DFT-r2SCAN run on hexagonal TbGa3 (P6_3/mmc) finished: formation energy = -0.60 eV/atom
DFT-r2SCAN run on Zn4Se3S (P-43m) finished: formation energy = -0.88 eV/atom
HSE06+D3 run on trigonal Bi2Se3 (P-3m1) finished: computed min. direct gap = 0.76 eV, calculated density = 7.79 g/cm³, E_hull (compound itself excluded from the hull) = 12 meV per atom; vs expt.: Bi2Se3 (R-3m): density 7500 kg/m³; Bi2Se3 (tetradymite type, R-3m): band gap 0.28 eV
an optimally tuned hybrid run on BeO (F-43m) finished: computed energy gap = 10.49 eV; vs expt.: BeO (wurtzite, P63mc): band gap 10.6 eV
DFT-r2SCAN run on cubic ordered Mg0.75Zn0.25S (P-43m) finished: LTC in the direction of easiest heat flow at 300 K from the phonon Boltzmann equation at the r2SCAN level = 17.72 W m-1 K-1
r2SCAN, with independent particles run on W5Mo4Re3C12 (Amm2) finished: extinction coefficient k of the film at 365 nm = 2.47, 365 nm refractive index (RI) of the film = 4.02
DFT-r2SCAN run on hexagonal PaOs2 (P6_3/mmc) finished: electron velocity at the Fermi level = 3.30 10⁵ m/s
DFT-r2SCAN run on tetragonal LiNb2Pd (P4/nmm) finished: volume per atom = 16.6 Å³/atom
HSE06+D3 run on trigonal SbSiTe3 (P-31m) finished: volume per atom = 29.8 Å³/atom
DFT-r2SCAN run on tetragonal Pd5CuCd3 (I4mm) finished: calculated density = 10.87 g/cm³, E_hull (compound itself excluded from the hull) = 14 meV per atom, E_coh = 3.42 eV/atom, electronic density of states at the Fermi level N(E_F) = 0.27 per eV per atom
HSEsol run on tetragonal NaVN2 (I-42d) finished: magnetic moment = 0.00 μB per atom
Boltzmann equation in r2SCAN+rVV10 run on tetragonal ordered In0.5Ga0.5N (I-42d), temperature: 300 finished: direction-averaged lattice thermal conductivity κ_L at 300 K from dispersion-corrected r2SCAN = 64.5 W m-1 K-1, lattice thermal conductivity along the least conductive direction at 300 K (BTE, r2SCAN) = 61.71 W m-1 K-1, κ_ph anisotropy ratio (max/min, 300 K, r2SCAN-BTE) = 1.07, mean relative spectral width of the phonon modes at 300 K from Boltzmann transport theory at the r²SCAN level = 0.26 %, fractional contribution of intermode tunnelling to κ_ph at T = 300 K from the phonon Boltzmann equation in r2SCAN = 0.48 %